CdZnSe$_{2}$(11$\bar{2}$0) slab (R3m), 6.2 Å film / GGA-PBEsol / VBM depth below vacuum: 5.66 eV
TiO$_{2}$-II(1 1 0) slab, 3.5 Å film / r²SCAN / VBM depth below vacuum: 7.98 eV; vs experiment: TiO2 (P42/mnm): ionisation energy 8 eV ((110) face)
CsIF(1 1 0) slab (I4/mmm), 12.3 Å film / HSE / VBM depth below vacuum: 5.86 eV
CaHgO$_{2}$(11$\bar{2}$0) slab (P6$_{3}$/mmc), 7.1 Å film / r²SCAN / VBM depth below vacuum: 4.98 eV
orthorhombic YNiO$_{3}$(0 0 1) slab, 5.1 Å film / HSE / VBM depth below vacuum: 6.94 eV
Pb2O3 (P21/c), (001) surface, 14.4 Å film / GGA-PBEsol / VBM depth below vacuum: 5.51 eV
MgCd2Cl6, sheet / HSE / VBM depth below vacuum: 8.91 eV
GeI$_{2}$ (R$\bar{3}$m), free-standing 2D crystal, 2 layers / r²SCAN+rVV10 / VBM depth below vacuum: 5.97 eV
Mo$_{5}$Se$_{8}$Te$_{2}$ (Cm), free-standing 2D crystal, 1 layer / DFT-LDA / VBM depth below vacuum: 5.33 eV
Hf$_{2}$ZrSiC$_{4}$(11$\bar{2}$0) slab (P3m1), 7.0 Å film / HSE / VBM depth below vacuum: 3.99 eV
NiWO$_{4}$(0 1 0) slab (P2$_{1}$/c), 4.7 Å film / vdW-DF-cx / VBM depth below vacuum: 7.09 eV
Mg2Zn3Se4Te (R3m), (11-20) surface, 4.1 Å film / HSE / VBM depth below vacuum: 6.45 eV
Cs$_{2}$SCl$_{4}$Br$_{2}$(1 0 0) slab (I4/mmm), 11.1 Å film / r²SCAN / VBM depth below vacuum: 6.68 eV
CaZrV$_{2}$O$_{8}$(1 0 0) slab (I$\bar{4}$m2), 7.0 Å film / r²SCAN / VBM depth below vacuum: 7.77 eV
CsPdTe (C2/m), (010) surface, 6.9 Å film / r²SCAN / VBM depth below vacuum: 3.55 eV
Y$_{2}$Ti$_{2}$O$_{5}$S$_{2}$(1 0 1) slab (I4/mmm), 3.7 Å film / GGA-PBEsol / VBM depth below vacuum: 5.89 eV